Computed values

1. B2 scandium antimonide: r2SCAN atomic volume 24 Å³/atom; vs experimental value: ScSb (Fm-3m): volume = 25.05 Å³/atom (diffraction)
2. BaAuP in P-6m2, +1.5% uniaxial strain along [0001], other dimensions held: HLE17 mean density of states in a window of roughly ±0.2 eV centred on E_F 0.033 states/eV per atom
3. Zn₄AlGaO₇ in No. 194, (0001) biaxial strain, ε = -1.5%: r2SCAN atomic volume 11 Å³/atom
4. alpha-vanadia in No. 59, +2.25% shear, axes [010] and [001]: HSE06 (remark: doubtful: it relaxed to a cell whose proportions differ from the given one's by over 8%) theoretical E_g^dir 4.016 eV, strain energy 0.459 meV per atom, shearing stress 0.476 GPa; vs experimental value: unstrained V2O5 (Pmmn): smallest direct gap = 2.3 eV (powder, diffuse reflectance)